Computed values

- CGeN2O (P2_1), shear strain of +1.5% between the [100] and [010] directions: PET-MAD-S 1.6 (machine-learned potential) elastic strain energy 0.780 meV/atom, σ_shear 1.708 GPa
- AlAs4Ga3 (Pm): r²SCANh theoretical band gap 1.58 eV; vs experimental value: Ga0.75Al0.25As (alloy, F-43m): band gap = 1.81 eV (film, 300 K, direct, reflectivity)
- AuInK6S4 (R-3): PBEsol theoretical minimum direct band gap 0.852 eV
- GeSi5W3 (Imm2), -0.8% equibiaxial strain in (001): WC (remark: doubtful) density of electronic states g(E) within roughly 0.2 eV on either side of the Fermi level 0.111 states/eV per atom
- N4Ti3Zr (C2/m), -0.75% [001] uniaxial strain: PBE maximum distance from N to its first-shell neighbors 2.231 angstrom, mean lateral strain ε_lat 0.191 %
- Co2Rh (P-3m1): r2SCAN (remark: doubtful: it includes the strain energy of another functional's geometry) E_form 0.04 eV atom⁻¹
- MnO2 (manganese(IV) oxide) (Fm-3m): LDA density of electronic states g(E) within roughly 0.2 eV on either side of the Fermi level 0.744 states/eV per atom, mean magnitude of the group velocity on the Fermi surface 1.396 10⁵ m/s, DOS spin polarization near E_F -94.33 %, highest spin magnetic moment among all atomic sites 0.993 μ_B; vs experimental value: MnO2 (P42/mnm): ordered moment = 2.34 μB (for Mn)
- HfS2 (hafnium(IV) sulfide) (P6_3/mmc): r²SCAN+rVV10 theoretical minimum direct band gap 1.225 eV
- LaLiMgP2 (Pmmm): SevenNet-0 (machine-learned potential) (remark: doubtful: it relaxed to a cell whose proportions differ from the given one's by over 8%) wavenumber of the lowest-lying optical phonon at the Brillouin zone centre (negative if imaginary) 94.90 cm-1
- TiAl3-type Ga3Nb: PET-OMAD-S (machine-learned potential) wavenumber of the lowest-lying optical phonon at the Brillouin zone centre (negative if imaginary) 94.02 cm-1
- Ge2Te5Y2 (P-3m1), ε = -1.5% along [1-100], all other strain components zero: LDA orientationally averaged effective hole mass (harmonic average) 0.367 m0, elastic strain energy 1.750 meV/atom, tension-positive uniaxial stress -1.286 GPa
- AlGa2N6Sc3 (Cm): PBE E_form -1.38 eV atom⁻¹
- Ba3OSi (Pm-3m): HSE06 theoretical band gap 0.00 eV; vs experimental value: Ba3OSi (orthorhombic inverse perovskite, Pnma): band gap = 0.62 eV (ceramic, 300 K, diffuse reflectance)
- HfS2Te, two-dimensional crystal: r2SCAN (remark: doubtful: it includes the strain energy of another functional's geometry) E_form -1.22 eV atom⁻¹
- AlCNbTi (P6_3mc): PBE density of electronic states g(E) within roughly 0.2 eV on either side of the Fermi level 0.350 states/eV per atom
- Nb2Se5 (P2/m), at 2 GPa: LDA (remark: doubtful: it includes the strain energy of another functional's geometry) relative enthalpy ΔH vs. the I4/mmm polymorph -321.6 meV/atom